Compound, Space group, System, Theory, Remark, Result, experimental value
Rb2NaCaF6, Fm-3m, at 6 GPa, vdW-DF2, -, lowest optical phonon at the zone centre (negative if imaginary) -46.00 cm⁻¹, -
ScAgAl, "Amm2, No. 38", -, r2SCAN+rVV10, -, density of states within about 0.4 eV of the Fermi level 0.633 states/eV per atom, -
Na2InSbBr6, R3, -, HSE06, -, calculated band gap 2.5 eV, -
NaBSiS4, "I-4, No. 82", -, PBEsol, doubtful, mean electron effective mass 0.71 m_e, -
Be3Cd5S8, "R3m, No. 160", -, PET-MAD-S 1.6 (machine-learned potential), -, bulk modulus 66 GPa, -
K2BaMo2O8, R-3m, -, r²SCAN, -, calculated smallest direct gap 5.028 eV, -
Co3Si, "Pm-3m, No. 221", -, OFR2, -, net magnetic moment 0.3 μB/atom, -
LaNi3Zn2, "Cmmm, No. 65", -, PBEsol, -, lowest optical phonon at the zone centre (negative if imaginary) 88.82 cm⁻¹; electron-phonon coupling constant λ 0.331; electrons' mean free path at 300 K 5.708 nm, -
tetradymite-type Sb2SeTe2, -, at 1 GPa, PBEsol+D3(BJ)-ATM, without LO-TO splitting, highest zone-center phonon frequency 184 cm-1, "Sb2SeTe2 (rhombohedral tetradymite-type, R-3m) at ambient pressure: highest zone-centre phonon 168 cm⁻¹ (300 K, polarised micro-Raman)"
zirconium monoarsenide, "P6_3/mmc, No. 194", optimized from the NiAs prototype, LDA, -, density of states within about 0.2 eV of the Fermi level 0.604 states/eV per atom; mean Fermi velocity 4.192 10⁵ m/s; energy relative to the P63/mmc structure 86.42 meV/atom, -
AgCuCdSiTe4, "I-4, No. 82", "(110)-plane biaxial strain: +2%, cell clamped out of plane", PBEsol, doubtful: the gap is so narrow that the bands may be crossed or inverted, calculated smallest direct gap 0.104 eV, -
VFeF6, "R-3, No. 148", -, MACE-MPA-0 (machine-learned potential), -, elastic constant C44 16.86 GPa; Poisson's ratio (Hill average) 0.157; longitudinal speed of sound in a polycrystal 4.430 km/s; transverse speed of sound in a polycrystal 2.827 km/s; elastic Debye temperature 375.0 K, -
strontium hexafluorotitanate, "Fm-3m, No. 225", -, LDA, doubtful, mean electron effective mass 4.40 m_e, -
ordered HfTa0.5Nb0.5S2Se2, "C2/m, No. 12", -, rVV10, -, bulk modulus 41 GPa, -
Sc3ZnC, "P6_3/m, No. 176", using the Sc3ZnO cell parameters, HISS, -, density of states within about 0.2 eV of the Fermi level 0.485 states/eV per atom, -
magnesium gallate, "Cmcm, No. 63", -, SG4, without LO-TO splitting, highest zone-center phonon frequency 695 cm-1, "MgGa2O4 (alloy, Fd-3m): highest zone-centre phonon 752.2 cm⁻¹ (Raman)"
Nb5Mo3, P4/mmm, -, WC, -, volume 17 Å³/atom, -
InGa2Sb3, "Imm2, No. 44", -, PET-OMAD-S (machine-learned potential), -, volume 30 Å³/atom, -
Al2BP2As, "P3m1, No. 156", (0001) in-plane biaxial strain of -0.5%, B3LYP, -, calculated smallest direct gap 2.693 eV, -
copper aluminum diselenide, "P4_2/m, No. 84", "(001)-plane biaxial strain: +2.25%, cell clamped out of plane", PBEsol, -, calculated band gap 2.3 eV, "unstrained CuAlSe2 (chalcopyrite, I-42d): band gap 2.65 eV (110 K, direct)"
Ti3SO5, "P31m, No. 157", -, rVV10, -, formation energy -2.8 eV/atom, -
strontium titanate, "P2_1/m, No. 11", +3% [001] uniaxial strain, r²SCAN, -, lattice constant a 5.792 Å; lattice constant b 3.816 Å; lattice constant c 8.071 Å; density 3.675 g/cm³; mean distance to the nearest neighbour 1.959 Å; shortest distance from Ti to its first shell of neighbours 1.749 Å, "unstrained SrTiO3 (cubic, Pm-3m): density 5.11 g/cm³"
AgCNS, Pnnm, -, MACE-MPA-0 (machine-learned potential), -, volume 22 Å³/atom, volume 20.16 Å³/atom (diffraction)
AgIn2SbTe2, "I-4m2, No. 119", -, HSE06, -, volume 35 Å³/atom, -
ZnBiO2I, "I4mm, No. 107", -, r²SCAN, -, mean electron effective mass 0.28 m_e, -
ordered Sn0.75Ge0.25S0.5Se1.5, "P3m1, No. 156", "+2.4% [1-100] uniaxial strain, lateral dimensions fixed", r2SCAN+D3(BJ), without LO-TO splitting, highest zone-center phonon frequency 324 cm-1, -
YZrSnC, P-3m1, -, HSE06, -, elastic constant C33 206.4 GPa; elastic constant C44 67.23 GPa; Poisson's ratio (Hill average) 0.237; longitudinal speed of sound in a polycrystal 5.542 km/s; transverse speed of sound in a polycrystal 3.252 km/s; elastic Debye temperature 396.0 K, -
EuCu2Sn2, "C2/m, No. 12", using the CaCu2Sn2 cell parameters, MGGAC, doubtful, density of states within about 0.2 eV of the Fermi level 0.901 states/eV per atom, -
ordered In0.25Ga0.25Al0.5Sb0.75As0.25, "Cm, No. 8", -, HSE12s, -, calculated smallest direct gap 1.256 eV, -
NbRhCo4, "F-43m, No. 216", -, OFR2, -, density of states within about 0.2 eV of the Fermi level 1.370 states/eV per atom; spin polarisation near the Fermi level -67.89 %; largest spin moment on one atom 1.565 μB, -
LuY2Cu, "P4/mmm, No. 123", using the LaY2Cu cell parameters, PBEsol, -, resistivity from phonons at 300 K (in the basal plane) 47.67 μΩ cm; resistivity from phonons at 300 K (along c) 140.8 μΩ cm; electron-phonon coupling constant λ 0.550; electrons' mean free path at 300 K 2.465 nm, -
ordered Ge0.75Sn0.25Te, "R-3m, No. 166", -, HSE06, -, calculated band gap 0.3 eV, -